Simulation summary

* Pd5Fe (R32): PET-OMat-S (machine-learned potential) lowest optical-branch frequency at the BZ center (negative for an imaginary mode) 75.77 1/cm
* GaNaPH (P63mc): SevenNet-l3i5 (machine-learned potential) lowest optical-branch frequency at the BZ center (negative for an imaginary mode) 51.37 1/cm
* Pd2V5 (I4/mmm): PET-OMat-S (machine-learned potential) lowest optical-branch frequency at the BZ center (negative for an imaginary mode) 69.69 1/cm
* NiPtCo4Fe4 (Amm2): SevenNet-l3i5 (machine-learned potential) lowest optical-branch frequency at the BZ center (negative for an imaginary mode) 52.71 1/cm
* AgCuPO3 (Pc): DFT (r2SCAN) lowest optical-branch frequency at the BZ center (negative for an imaginary mode) 27.87 1/cm
* MnIr3Ga4 (Im-3m): PET-OMat-S (machine-learned potential) (remark: not the ground state) lowest optical-branch frequency at the BZ center (negative for an imaginary mode) 91.04 1/cm
* Ac2SeH4 (R-3m): DFT-PBEsol lowest optical-branch frequency at the BZ center (negative for an imaginary mode) 63.90 1/cm, direction-averaged optical dielectric constant 6.683, directionally averaged long-wavelength refractive index 2.585, extraordinary minus ordinary refractive index -0.054
* ZnPd6Ta (P4/mmm): PET-OMat-S (machine-learned potential) lowest optical-branch frequency at the BZ center (negative for an imaginary mode) 101.1 1/cm
* PdZr6Se2 (P-62m): hybrid DFT (HSE06) lowest optical-branch frequency at the BZ center (negative for an imaginary mode) 97.97 1/cm
* Ca4As2ClI (R-3m): PET-OMat-S+D3(BJ) (machine-learned potential) lowest optical-branch frequency at the BZ center (negative for an imaginary mode) 46.76 1/cm
* Tl2SnCl6 (Fm-3m), -0.75% biaxial strain in the (001) plane: DFT-PBEsol lowest optical-branch frequency at the BZ center (negative for an imaginary mode) -28.20 1/cm, direction-averaged optical dielectric constant 4.088, directionally averaged long-wavelength refractive index 2.022; vs measured: unstrained Tl2SnCl6 (Fm-3m): refractive index = 1.886 (powder, at 589 nm, grain immersion in white light)
* Al2In2NSb3 (Pmm2): PET-OMat-S (machine-learned potential) lowest optical-branch frequency at the BZ center (negative for an imaginary mode) 40.88 1/cm
* SnHg2SiAs4 (I-42m): PET-MAD-S 1.6 (machine-learned potential) lowest optical-branch frequency at the BZ center (negative for an imaginary mode) 39.49 1/cm
* MgAuNb (P63/mmc): DFT-PBEsol lowest optical-branch frequency at the BZ center (negative for an imaginary mode) -81.23 1/cm
* CdNb5 (Cmmm): DFT-PBEsol lowest optical-branch frequency at the BZ center (negative for an imaginary mode) 95.62 1/cm
* CdPb2SeTe2 (I4/mmm): PET-OMat-S (machine-learned potential) lowest optical-branch frequency at the BZ center (negative for an imaginary mode) -76.00 1/cm